Calculated properties

Compound; Symmetry; Functional; Bulk elastic modulus [GPa]; experiment
FeB-type CuY; Pnma, #62; r2SCAN+rVV10; 74; CuY (Pm-3m): bulk modulus = 70.1 GPa (single crystal, from measured single-crystal elastic constants)
gadolinium tungsten oxide (Gd2W4O15); P21/c, #14; r²SCAN; 48; -
lutetium manganese aluminum germanide (LuMn6AlGe5); P-6m2, #187; r²SCAN; 88; -
Sc-Ru-Al compound Sc2RuAl3; P63/mmc, #194; r2SCAN+rVV10; 121; -
barium ruthenium oxide (Ba2Ru3O8); C2/m, #12; r²SCAN; 118; -
ZnLaPO; P4/nmm, #129; r2SCAN+rVV10; 83; -
Ti3GeO8; Cmmm, #65; r²SCAN; 239; -
La-Sc-Zn compound LaScZn4; P6/mmm, #191; r²SCAN; 74; -
Cr-Ni-Ga compound CrNi6Ga; P4/mmm, #123; r²SCAN; 201; -
Y2Sc2Tl2O; I4/mmm; r²SCAN; 83; -
half-Heusler HfPdSn; F-43m; r²SCAN; 135; -
Ta-Mo compound TaMo3; Fm-3m, #225; r²SCAN; 258; -
palladium iridium oxide (PdIrO4); P2/m, #10; r²SCAN; 199; -
antifluorite Na2S; Fm-3m; r2SCAN+rVV10; 32; bulk modulus = 49.4 GPa (antifluorite, isothermal, literature value used as model input)
erbium vanadium oxide (ErVO3); Pnma, #62; r²SCAN; 206; -
chalcopyrite zinc germanium arsenide; -; r2SCAN+rVV10; 73; -
I-phase copper(I) tetrathiomolybdate; -; r2SCAN+rVV10; 33; -
iron zirconium fluoride (FeZrF6); R-3, #148; r²SCAN; 8; -
In3AsS2; Immm, #71; r2SCAN+rVV10; 71; -
Pb2PoTe; R-3m; r2SCAN+rVV10; 44; -
rubidium thallium oxide (RbTlO2); R-3m, #166; r²SCAN; 83; -
Na-Pb-Bi compound Na4PbBi3; Pmma, #51; r2SCAN+rVV10; 31; -
Fe5Ir7; Cmmm; r²SCAN; 263; -
Lu(SeO3)F; P-1; r²SCAN; 41; -